First-principles data

DFT-PBEsol run on Fe2VN3 [P3m1, #156] finished: lattice constant a = 2.993 Å, lattice constant c = 7.397 Å
DFT-PBEsol run on Ga2AlP2As [Cm] (remark: without LO-TO splitting) finished: highest zone-center phonon frequency = 430 cm⁻¹
MACE-MPA-0 (machine-learned potential) run on Hf5CN4 (001) surface [I4/m, #87], 6.8 Å thin film finished: surface energy = 1.54 J/m²
PET-OMAD-S (machine-learned potential) run on Ge11Si [P1, #1], neutral lithium interstitial (Li_{i}), Si-rich limit, 36-atom supercell finished: formation energy = -0.19 eV
DFT-PBEsol run on α-AgCuPO4, neutral vacant silver site (Va_{Ag}), 28-site supercell, all Δμ = 0 relative to the elemental phases finished: formation energy = 0.55 eV
PBE0 run on Ag2CeYSe4 (100) surface [C2/m, #12], 18.5 Å thin film finished: largest spin moment on one atom = 0.992 μB
DFT (r2SCAN) run on ZrSnSe4 [C2/m, #12], atomically thin sheet, 1L nanosheet finished: density of states within about 0.2 eV of the Fermi level = 0.163 states/eV per atom
DFT-PBEsol run on MgTe, thin film exposing the (110) face, ~12 Å thick, outermost Te replaced by Se finished: ionization potential = 4.63 eV
rVV10 run on MoO3-II (remark: doubtful) finished: hole mass (harmonic mean over directions) = 1.773 m_e
DFT-PBEsol run on vacancy-ordered double perovskite Cs2SnCl6 finished: formation energy = -1.59 eV per atom
DFT (LDA) run on Co3NiSi8 [Pm-3m] finished: lattice constant a = 5.296 Å
DFT-PBEsol run on In2GaAlO6 [R3], Cd substituting for Ga, 1 in 4 finished: net spin moment of the cell = 0.999 μB, largest spin moment on one atom = 0.094 μB
DFT-PBEsol run on RuFe2Ni (110) surface [P4/mmm, #123], 8.4 Å thin film finished: density of states within about 0.2 eV of the Fermi level = 1.340 states/eV per atom, spin polarisation near the Fermi level = -8.68 %, largest spin moment on one atom = 2.705 μB
DFT (r2SCAN) run on alpha-TiCl3, atomically thin sheet, 1L nanosheet finished: ionization potential = 5.67 eV
PBE+D3 run on chalcopyrite CuAlS2 (110) surface, 3.8 Å thin film (remark: doubtful: it includes the strain energy of another functional's geometry) finished: surface energy = 0.65 J/m²
DFT (r2SCAN) run on RhNiAs [P4/nmm], (001) surface, 12.2 Å film finished: work function = 4.37 eV
DFT (r2SCAN) run on MgCoO2 (100) surface [Pmn21, #31], 6.6 Å thin film (remark: not the ground state; doubtful: it includes the strain energy of another functional's geometry) finished: surface energy = 1.31 J/m²
vdW-DF2 run on BaHg [Pm-3m], neutral Ba vacancy, 32-atom cell, Ba-rich (remark: doubtful: it includes the strain energy of another functional's geometry) finished: formation energy = 1.62 eV
DFT-PBE run on TaNb3Sb4 [Pmm2, #25], neutral vacant tantalum site (Va_{Ta}), 32-site supercell, all Δμ = 0 relative to the elemental phases finished: formation energy = 1.04 eV
DFT-PBE run on CoPt2Ni [Pmmm] finished: formation energy = -0.10 eV per atom
DFT-PBEsol run on rocksalt NaCl [Fm-3m, #225] finished: volume = 21.9 Å³ per atom [experiment: volume 22.19 Å³/atom (diffraction)]
rev-vdW-DF2 run on TiPtS2Se2 [P3m1] finished: lattice constant a = 3.556 Å, lattice constant c = 11.47 Å
DFT-PBEsol run on zincblende SiC (110) surface, d_slab = 6.2 Å, hydrogen termination finished: surface energy relative to the bulk and H2 molecules = -0.040 J/m²
DFT-PBE run on TaVO5 (100) surface [Pmn21, #31], 5.6 Å thin film finished: surface energy = 0.48 J/m²